Compound  Space group  Case  Method  Remark  Result  experimental value
MgZnSe2  I-42d  -  DFT-PBEsol  -  calculated min. direct gap 1.869 eV  -
ZrAgGa2  P4/mmm  +1.5% biaxial strain in the (001) plane  DFT-PBEsol  -  lowest zone-centre optic mode frequency (negative when imaginary) 95.47 1/cm  -
MgYPtGe2  I-4m2  -  DFT (r2SCAN)  -  electronic density of states near the Fermi level (within about 0.2 eV) 0.202 states/eV per atom; Voigt–Reuss–Hill shear modulus 56.38 GPa; polycrystalline Young's modulus (Hill) 143.9 GPa; elastic modulus C11 169.3 GPa; elastic modulus C12 70.48 GPa; elastic modulus C13 73.96 GPa  -
δ′-NbN  P6_3/mmc  +1.5% uniaxial strain along [1-100]  CHGNet 0.3.0 (machine-learned potential)  -  E_strain 0.641 meV per atom; uniaxial stress (+ tensile, − compressive) 1.242 GPa  -
Sr2CdO2ClBr  I4mm  -  MS1  -  calculated min. direct gap 3.393 eV  -
Al2PAs  P3m1  -2.4% biaxial strain in the (0001) plane  GFN1-xTB (tight binding)  -  E_strain 12.35 meV per atom; average in-plane stress (tensile positive) -4.003 GPa  -
LiCu3TiS4  P-43m  -  DFT-PBEsol  -  average electron effective mass 1.47 m_e  -
BaSrCd2O2S2  P3m1  -  hybrid DFT (HSE06)  -  calculated min. direct gap 3.045 eV  -
ordered Ga0.25Al0.75N  R3m  -  N12-SX  -  calculated VBM–CBM gap 4.1 eV  Ga0.25Al0.75N (alloy, wurtzite, P63mc): band gap = 5.25 eV (film, 300 K, deep-UV photoluminescence)
Nb6PdGa  Pm-3  -  DFT (LDA)  -  calculated VBM–CBM gap 0.0 eV  -
CdHg5S2Se4  P1  +0.5% biaxial strain in the (001) plane  hybrid DFT (HSE06)  -  calculated VBM–CBM gap 0.2 eV  -
Ba3HfSn2O9  P-3m1  -  DFT (r2SCAN)  without LO-TO splitting  top zone-centre optical mode 783 1/cm  -
KAgSe  P6_3/mmc  -  hybrid DFT (HSE06)  -  calculated VBM–CBM gap 1.0 eV  -
Ba2MgS3  P-3m1  -  mBEEF  -  cell volume per atom 27 Å³ per atom  -
Mg4LaSi3  P4/mmm  -  DFT (r2SCAN)  -  cell volume per atom 21 Å³ per atom  -
4Hb-TaS2  -  +0.5% biaxial strain in the (0001) plane  r2SCAN+D3(BJ)  -  lowest zone-centre optic mode frequency (negative when imaginary) 19.42 1/cm  -
ordered LiAlSe1.5Te0.5  C2  -  rMGGAC  doubtful  directionally averaged hole effective mass (harmonic mean) 0.729 m_e  -
Ba2SrSiCl2  Immm  -  rVV10  -  enthalpy of formation -1.6 eV/atom  -
ZrIr2Li  P4/mmm  -  vdW-DF3-opt1  -  electronic density of states near the Fermi level (within about 0.2 eV) 0.546 states/eV per atom  -
ordered BaAl0.5Ga1.5O4  P1  -  hybrid DFT (HSE06)  -  Voigt–Reuss–Hill shear modulus 37.57 GPa; polycrystalline Young's modulus (Hill) 97.23 GPa; largest normal-mode wavenumber at the simulation cell's Brillouin-zone center 852.3 1/cm; Poisson's ratio from the Hill-averaged bulk and shear moduli 0.294; speed of sound (longitudinal, polycrystalline) 5.163 km s⁻¹; polycrystalline transverse sound velocity 2.790 km s⁻¹  -
Mn3Si  Fm-3m  -3.6% uniaxial strain along [001]  PET-OMat-S (machine-learned potential)  -  E_strain 12.03 meV per atom; uniaxial stress (+ tensile, − compressive) -9.724 GPa  -
ordered In0.25Al0.75P0.25Sb0.75  R3m  -3% uniaxial strain along [11-20]  PET-OMAD-S+D3(BJ) (machine-learned potential)  without LO-TO splitting  top zone-centre optical mode 427 1/cm  -
Ca2Sb2O7  C2/m  -  DFT (r2SCAN)  -  cell volume per atom 16 Å³ per atom  Ca2Sb2O7 (Fd-3m): volume = 12.27 Å³/atom (diffraction)
CdHOBr  P63mc  +4.5% biaxial strain in the (0001) plane, other dimensions held  vdW-DF2  -  E_strain 20.91 meV per atom; average in-plane stress (tensile positive) 3.858 GPa  -